Task: estimate the GGA-PBE result for LaNi2Si2 (lanthanum nickel silicide) (I4/mmm, tetragonal).
Answer: volume 16.4 Å³ per atom

Q: What does AM05 give for KLaTi2O6 (potassium lanthanum titanium oxide) (Fm-3m, cubic)?
A: The volume is 11.8 Å³ per atom.

Q: What does PBE+D3 give for InPGe (P63/mmc)?
A: The volume is 22.4 Å³ per atom.

Task: estimate the PBEsol+D3 result for magnesium aluminum oxide spinel (Fd-3m, cubic) (-0.5% biaxial strain in the (001) plane).
Answer: volume 9.5 Å³ per atom
When unstrained MgAl2O4 (Fd-3m) is measured, the volume is 9.42 Å³/atom (diffraction).

Task: estimate the RPBE result for Cs2BaTiS4 (cesium barium titanium sulfide) (P-3m1, trigonal).
Answer: volume 31.6 Å³ per atom

Task: estimate the PET-OMAD-S+D3(BJ) (machine-learned potential) result for W2SSe3 (P-6m2, hexagonal) (P-6m2 order with 20% unlike pairs).
Answer: volume 18.2 Å³ per atom

Q: What does GGA-PBEsol give for CaGaGeH (P3m1)?
A: The volume is 17.2 Å³ per atom.
Experimentally, it has a volume of 17.90 Å³/atom (diffraction).

Task: estimate the MACE-MPA-0 (machine-learned potential) result for Nb2Cd3As4 (niobium cadmium arsenide) (P-43m, cubic).
Answer: volume 24.8 Å³ per atom

Task: estimate the MACE-MPA-0 (machine-learned potential) result for intermetallic Ta3Ru2Rh2Co5 (Pmm2, orthorhombic) (+3% biaxial strain in the (001) plane).
Answer: volume 13.7 Å³ per atom

Q: What does GGA-PBE give for NaNbS3 (R3c)?
A: The volume is 22.0 Å³ per atom.

Task: estimate the revPBE result for PbSrTi2O6 (lead strontium titanium oxide) (P4/mmm, tetragonal) (at 5 GPa).
Answer: volume 12.3 Å³ per atom

Task: estimate the GGA-PBE result for zinc-blende cadmium(II) sulfide (F-43m, cubic) (at 2 GPa).
Answer: volume 25.3 Å³ per atom
In the lab, CdS (F-43m) at ambient pressure shows a volume of 24.81 Å³/atom (diffraction).

Q: What does DFT-LDA give for Zn8S7Se (P3m1, trigonal) (+2% uniaxial strain along [0001])?
A: The volume is 19.1 Å³ per atom.

Q: What does DFT-LDA give for Bi3AsSe3 (R3m, rhombohedral)?
A: The volume is 29.3 Å³ per atom.

Q: What does rigid-ion Morse (force field) give for BaCaTi2O6 (P4/mmm) (+1.6% uniaxial strain along [110])?
A: The volume is 12.2 Å³ per atom.

Task: estimate the MACE-MPA-0 (machine-learned potential) result for epsilon-iron monosilicide.
Answer: volume 10.7 Å³ per atom

Q: What does GGA-PBEsol give for ThSbSe (P4/nmm)?
A: The volume is 25.8 Å³ per atom.

Q: What does MACE-MPA-0 (machine-learned potential) give for scandium tantalate (ScTaO4) (Pbcn, orthorhombic)?
A: The volume is 11.8 Å³ per atom.

Q: What does PET-OMat-S (machine-learned potential) give for HfZrCu2Si4 (hafnium zirconium copper silicide) (P4mm, tetragonal) (+2% biaxial strain in the (001) plane)?
A: The volume is 15.8 Å³ per atom.

Task: estimate the PET-OMat-S (machine-learned potential) result for sodium manganese dioxide (NaMnO2) (P-1, triclinic).
Answer: volume 11.3 Å³ per atom
Experiment gives NaMnO2 (C2/m) a volume of 10.70 Å³/atom (diffraction).

Task: estimate the GGA-PBEsol result for CdZnO2 (P3m1) (+1.5% biaxial strain in the (0001) plane).
Answer: volume 14.1 Å³ per atom

Task: estimate the PET-OMat-S (machine-learned potential) result for intermetallic Ru9Rh (P-6m2, hexagonal).
Answer: volume 13.8 Å³ per atom

Q: What does rigid-ion Morse (force field) give for Ba4CaZr5O15 (Cmmm) (-2% uniaxial strain along [001])?
A: The volume is 14.4 Å³ per atom.

Q: What does r²SCAN give for Ti2SiGe (Pmma, orthorhombic)?
A: The volume is 17.5 Å³ per atom.

Q: What does GGA-PBEsol give for CaIrO3-type gallia?
A: The volume is 9.3 Å³ per atom.
Measurements on Ga2O3 (C2/m) find a volume of 10.44 Å³/atom (273 K, diffraction).

Q: What does GGA-PBEsol give for Li2VNbSe6 (lithium vanadium niobium selenide) (P4/m, tetragonal)?
A: The volume is 21.0 Å³ per atom.

Q: What does GGA-PBEsol give for Zn6S2Se3Te (Cm) (-1.2% uniaxial strain along [010])?
A: The volume is 22.0 Å³ per atom.

Q: What does SevenNet-l3i5 (machine-learned potential) give for Ba2Hf2Se3Te3 (P-6m2, hexagonal) (at 3 GPa)?
A: The volume is 30.1 Å³ per atom.

Q: What does PET-OMat-S (machine-learned potential) give for C15 SrIr2?
A: The volume is 19.4 Å³ per atom.

Q: What does rigid-ion Morse (force field) give for Sr3ZrTi2O9 (strontium zirconium titanium oxide) (P-3m1, trigonal)?
A: The volume is 12.8 Å³ per atom.

Task: estimate the DFT-LDA result for WMoS2Se2 (P-6m2) (+3% biaxial strain in the (0001) plane).
Answer: volume 19.0 Å³ per atom

Q: What does DFT-LDA give for SnSi4Ge5 (I-4, tetragonal)?
A: The volume is 21.7 Å³ per atom.